DFT results

Crystal	Space group	Case	Method	Remark	Result	experiment
wurtzite AlN	P63mc	-0.8% uniaxial strain along [11-20]	DFT-PBEsol	-	static relative permittivity 9	unstrained AlN (hexagonal, P63mc): static permittivity = 8.5
HfZrO4	No. 59	+0.5% [100] uniaxial strain	AM05	-	calculated smallest direct gap 4.128 eV	-
Ru3Rh	No. 166	-	MACE-MPA-0 (machine-learned potential)	-	V/N 14 A^3/atom	-
GeSiO4	I41md	+0.75% uniaxial strain along [001]	PBE0@PBE	-	calculated smallest direct gap 5.670 eV	-
TiNiSi	No. 216	-	DFT-PBE	-	ρ 5.158 g/cm3; nearest-neighbor distance averaged over all atoms 2.415 angstrom; unit-cell parameter a 5.576 angstrom; mean distance d_avg of the 4 nearest atoms from the Ti site 2.415 angstrom	-
berlinite AlPO4	No. 152	[1-100], [11-20] shear strain component = +3.6%	HSE06@PBE	-	calculated smallest direct gap 7.534 eV	-
Sn2CSi5	Cmm2	-	PET-OMAD-S (machine-learned potential)	-	B_0 87 GPa	-
Ce2ZrO6	No. 164	-	LDA (VWN)	doubtful: it includes the strain energy of another functional's geometry	total energy with respect to the Immm structure -5.85 meV/atom	-
SnSi3C2Ge2	No. 6	under an applied pressure of 5 GPa	DFT-PBEsol	-	density of states within about 0.2 eV of the Fermi energy 0.231 states/eV per atom	-
Al3GaP4	P-43m	+1.5% uniaxial strain along [001]	HSE06@PBE	-	calculated smallest direct gap 2.251 eV	-
YSc2In2N5	No. 44	ε_biax = -1% in the (001) plane	optB88-vdW	-	harmonic average of the effective mass of holes over crystal directions 0.397 m_0	-
Ba2FeNbO6	No. 139	-	DFT-r2SCAN	-	largest local spin magnetic moment μ_spin 4.116 μ_B	-
WS2	-	sheet, on the lattice of WSe2	DFT-PBE	without LO-TO splitting	ω_max(Γ) 404 cm⁻¹	-
Mg4HfSnO8	P2/m	-	DFT-r2SCAN	-	enthalpy of formation -2.9 eV per atom	-
CuPt	P-6m2	-	DFT-r2SCAN	-	average band velocity magnitude at E_F 8.024 10⁵ m/s	-
Sr2HfZrO6	No. 87	-	DFT-PBEsol	-	unit-cell parameter a 5.726 angstrom; lattice parameter c 8.291 angstrom; ρ 6.609 g/cm3; nearest-neighbor distance averaged over all atoms 2.173 angstrom	-
B2 RuAl	-	-	DFT-PBEsol	-	density of states within about 0.2 eV of the Fermi energy 0.768 states/eV per atom; average band velocity magnitude at E_F 5.705 10⁵ m/s; G_VRH 115.5 GPa; Young's modulus (Voigt–Reuss–Hill average) 294.8 GPa; second-order elastic constant C11 338.7 GPa; second-order elastic constant C12 160.5 GPa	shear modulus = 106 GPa (polycrystal, experimental column of Table 8), Young's modulus = 271 GPa (polycrystal, experimental column of Table 8)
Ge3Si8C	No. 8	-1.5% [100] uniaxial strain	PET-OMAD-S (machine-learned potential)	-	V/N 20 A^3/atom	-
antiperovskite Sc3InN	-	biaxially strained by -4.5% in the (001) plane, cell otherwise fixed	DFT-PBEsol	without LO-TO splitting	ω_max(Γ) 621 cm⁻¹	-
LaCuOSe	No. 129	-2% [100] uniaxial strain	DFT-HSE06	-	calculated electronic band gap 2.6 eV	unstrained LaCuOSe (ZrCuSiAs type, P4/nmm): band gap = 2.8 eV
MnPtCoPd	No. 99	using the MnFeCoPd cell parameters	vdW-DF-C09	-	net magnetic moment μ 1.5 μB per atom	-
Si2CGe	No. 8	+2.4% [100] uniaxial strain	PET-OMAD-S (machine-learned potential)	-	energy relative to the unstrained structure 4.602 meV/atom; uniaxial stress (tension positive) 4.095 GPa	-
rock-salt InN	-	ε_biax = +0.75% in the (001) plane	GFN1-xTB (tight binding)	without LO-TO splitting	ω_max(Γ) 266 cm⁻¹	InN (F-43m): highest zone-centre phonon = 457 cm⁻¹ (film, Raman scattering)
HfOS	No. 198	-	DFT-PBEsol	-	harmonic average of the effective mass of holes over crystal directions 0.580 m_0	-